Simulation summary

HSE06+D3(BJ) predicts that Cu2TiTe3 (P21/m) has a theoretical smallest direct gap of 0.375 eV.
HSE06 gives GeAs2Te4 (R-3m) (+1% biaxial strain in the (0001) plane, other dimensions held) a theoretical smallest direct gap of 0.516 eV.
HSE12s gives ReLaRb2N4 (I-4, #82) (under 0.5 GPa) a theoretical smallest direct gap of 2.935 eV.
r2SCAN gives C4H12F4O2S2Pb2 (P-1, #2) (under 4.5 GPa) a theoretical smallest direct gap of 4.305 eV.
HSE06 predicts that CsK2Cl3 (P-3m1) has a theoretical smallest direct gap of 6.231 eV, a shear modulus (Hill average) of 8.24 GPa, a Young's modulus (Hill average) of 20.93 GPa, an elastic constant C11 of 25.21 GPa, an elastic constant C12 of 8.87 GPa and an elastic constant C13 of 11.40 GPa.
HSE06 gives Be4MgSSe4 (R3m, #160) a theoretical smallest direct gap of 3.915 eV.
sX-LDA predicts that As2S3 (P-1, #2) (uniaxially strained by +0.5% along [010]) has a theoretical smallest direct gap of 2.635 eV. Experimentally, unstrained As2S3 (phase not stated) has a smallest direct gap of 2.9 eV (single crystal, optical absorption and reflectivity).
HSE06@PBE gives Ga8Te3Se5 (P3m1, #156) a theoretical smallest direct gap of 1.077 eV.
HSE06 predicts that Sn2Ca4S3O5 (Pm, #6) has a theoretical smallest direct gap of 1.906 eV.
GW (G0W0 from r2SCAN) gives ramsdellite-type TiO2 ((100) in-plane biaxial strain of +2%, no out-of-plane cell relaxation) a theoretical smallest direct gap of 4.147 eV. In the lab, unstrained TiO2 (anatase, I41/amd) shows a smallest direct gap of 3.98 eV (experiment quoted from earlier work).
HSE06+D3 predicts that C6N12O16 (P21/c, #14) (under 2 GPa) has a theoretical smallest direct gap of 4.072 eV.
DD-RSH-CAM gives WO3 (P-421m) (+1.5% biaxial strain in the (110) plane) a theoretical smallest direct gap of 3.016 eV. When unstrained WO3 (P21/c) is measured, the smallest direct gap is 3.5 eV (direct optical gap, photoelectrochemical).